Calculations on monoclinic In6 S7 (space group P21/m) with BLYP yield an a-axis length of 9.502 Å, a b-axis length of 4.039 Å, a c of 18.293 Å and a lattice angle β of 102.70 °. When it is measured, a = 9.088 Å (on the paper's own axes).
Calculations on bixbyite-type Tm2S3 with DFT (LDA) yield an a-axis length of 12.243 Å. As measured, Tm2S3 (Ia-3) has a = 12.449 Å (θ, Mn2O3 type).
Calculations on monoclinic Cr1 F2 (space group P21/c) with DFT-HSE06 yield a spin magnetic moment of Cr of 3.13 μB. As measured, it has an ordered moment of 3.96 μB (for Cr, 4.2 K).
Calculations on cubic perovskite BaSnO3 (on the r2SCAN structure) with DFT-HSE06 yield a calculated smallest valence-to-conduction band separation at the same k-point of 2.95 eV. Experimentally, it has a smallest direct gap of 3.57 eV (cubic perovskite, single crystal, 300 K, STEM-EELS).
Calculations on CsCl-type CsBr (space group Pm-3m) with r2SCAN+D4 yield an isotropic modulus of rigidity of 9.81 GPa, an isotropic Young's modulus of 24.5 GPa, an isotropic Poisson ratio ν of 0.248, a stiffness matrix element C11 of 31.4 GPa, a stiffness matrix element C12 of 8.5 GPa and a stiffness matrix element C13 of 8.5 GPa. When it is measured, the shear modulus is 8.8 GPa (cubic, polycrystal, 293 K), the Young's modulus is 22.7 GPa (polycrystal, 260 K, Hill average computed from single-crystal elastic constants), the Poisson's ratio is 0.26 (cubic, 293 K, polycrystalline average calculated from single-crystal elastic data), the C11 is 30.63 GPa (CsCl type, single crystal, 298 K, adiabatic) and the C12 is 8.4 GPa (single crystal, 293 K, ultrasonic).
Calculations on Tl-2212 (Tl2Ba2CaCu2O8) with r2SCAN+U (remark: in its own antiferromagnetic order) yield a magnetic moment of 0.00 μB per atom.
Calculations on tetragonal KO2 (space group I4/mmm) with DFT-HSE06 yield an enthalpy of formation of -0.83 eV per atom. When it is measured, the formation enthalpy is -284.93 kJ/mol (298 K).
Calculations on B19 TiPt (space group Pmma) with r2SCAN0 yield a mean atomic volume of 15.2 A^3/atom. In the lab, TiPt (Pm-3m) shows a volume of 16.26 Å³/atom (diffraction).
With r2SCANh, we obtain for CdSiP2 chalcopyrite (remark: the highest of several in any direction) a LO phonon frequency at Γ of 513 1/cm.
With evGW0, we obtain for triclinic Nb2 S11 Tl4 (space group P-1) (on the r2SCAN+rVV10 structure) a calculated VBM–CBM gap of 2.25 eV.
Calculations on rock-salt RbI (space group Fm-3m) with RPBE (remark: without LO-TO splitting) yield a maximum zone-center phonon frequency (no LO-TO splitting) of 52 1/cm. Experimentally, RbI (Fm-3m) has a highest zone-centre phonon of 76 cm⁻¹ (film, far-infrared transmission).
With vdW-DF-cx, we obtain for spinel CoCr2O4 (space group Fd-3m) a mean atomic volume of 10.0 A^3/atom. As measured, it has a volume of 10.34 Å³/atom (diffraction).
Calculations on tetragonal V5Si3 with vdW-DF-cx yield a magnetic moment of 0.00 μB per atom.
With rev-vdW-DF2, we obtain for ferberite (FeWO4) (space group P2/c) a spin magnetic moment of Fe of 3.27 μB. Measurements on it find an ordered moment of 4.75 μB (for Fe, at 30 K, by neutron diffraction, on a powder).
Calculations on tetragonal B2 C1 Ni2 Tm1 (space group I4/mmm) with r2SCAN+D3 yield a mean atomic volume of 10.4 A^3/atom.
With RPBE, we obtain for chalcopyrite CuGaS2 (space group I-42d) (remark: the highest of several in any direction) a LO phonon frequency at Γ of 354 1/cm.
With HISS, we obtain for zircon DyVO4 (on the r2SCAN structure) (remark: 4f levels left out) a calculated smallest valence-to-conduction band separation at the same k-point of 5.20 eV. Measurements on it find a band gap of 3.65 eV (powder, diffuse reflectance).
With PBE0, we obtain for monoclinic As1 Cu4 K1 S4 (space group P21) a calculated VBM–CBM gap of 3.18 eV.
With DFT-r2SCAN, we obtain for hexagonal La2O3 an energy of cohesion of 6.95 eV per atom. As measured, La2O3 (P-3m1) has a cohesive energy of 7.0141 eV per atom (0 K).
Calculations on monoclinic Ca2 O7 Ta2 (space group C2) with HSE06+D3 yield an a-axis length of 12.627 Å, a b-axis length of 7.325 Å, a c of 42.120 Å and a lattice angle β of 95.68 °.
With LAK, we obtain for RbAg2SbS4 (space group P3221) a mean atomic volume of 28.3 A^3/atom. Experiment gives RbAg2SbS4 (P3221) a volume of 26.49 Å³/atom (diffraction).
Calculations on orthoferrite TmFeO3 with r2SCAN+D4 yield a mean atomic volume of 10.8 A^3/atom. Measurements on it find a volume of 11.10 Å³/atom (diffraction).
Calculations on EuCdGeS4 (space group Ama2) with optB88-vdW (remark: in its own antiferromagnetic order) yield a magnetic moment of 0.00 μB per atom.
Calculations on orthorhombic YFeO3 (space group Pnma) with r2SCAN+D4 (remark: in its own antiferromagnetic order) yield a magnetic moment of 0.00 μB per atom.
With r2SCANh, we obtain for ZrSnS3 (space group Pnma) an enthalpy of formation of -1.31 eV per atom.
Calculations on orthorhombic Br1 Cu1 Se3 (space group Pmna) with r2SCAN+D4 yield an isotropic modulus of rigidity of 12.4 GPa, an isotropic Young's modulus of 31.7 GPa, an isotropic Poisson ratio ν of 0.276, a stiffness matrix element C11 of 78.9 GPa, a stiffness matrix element C12 of 12.9 GPa and a stiffness matrix element C13 of 23.4 GPa.
Calculations on As1 Ga1 (on the r2SCAN structure) with CAM-B3LYP yield a calculated smallest valence-to-conduction band separation at the same k-point of 3.49 eV. In the lab, it shows a band gap of 1.42 eV (300 K, bulk).
Calculations on cubic BaZrO3 (space group Pm-3m) (on the r2SCAN structure) with r2SCAN0 yield a calculated VBM–CBM gap of 5.83 eV. Experimentally, it has a band gap of 4.74 eV (cubic perovskite, UV-visible transmittance).
With r2SCAN+D4, we obtain for luberoite (Pt5Se4) an enthalpy of formation of -0.38 eV per atom. When it is measured, the formation enthalpy is -63.4 kcal/mol (298 K).
With CAM-B3LYP, we obtain for Li2CdGeS4 (space group Pmn21) (on the r2SCAN structure) a calculated VBM–CBM gap of 6.20 eV. In the lab, it shows an optical gap of 3.1 eV (at an unstated temperature, by diffuse reflectance).
Calculations on cubic Br4 Ti1 (space group Pa-3) with SCAN yield a calculated VBM–CBM gap of 3.05 eV.
With HSEsol, we obtain for tetragonal SrWO4 a calculated smallest valence-to-conduction band separation at the same k-point of 6.15 eV.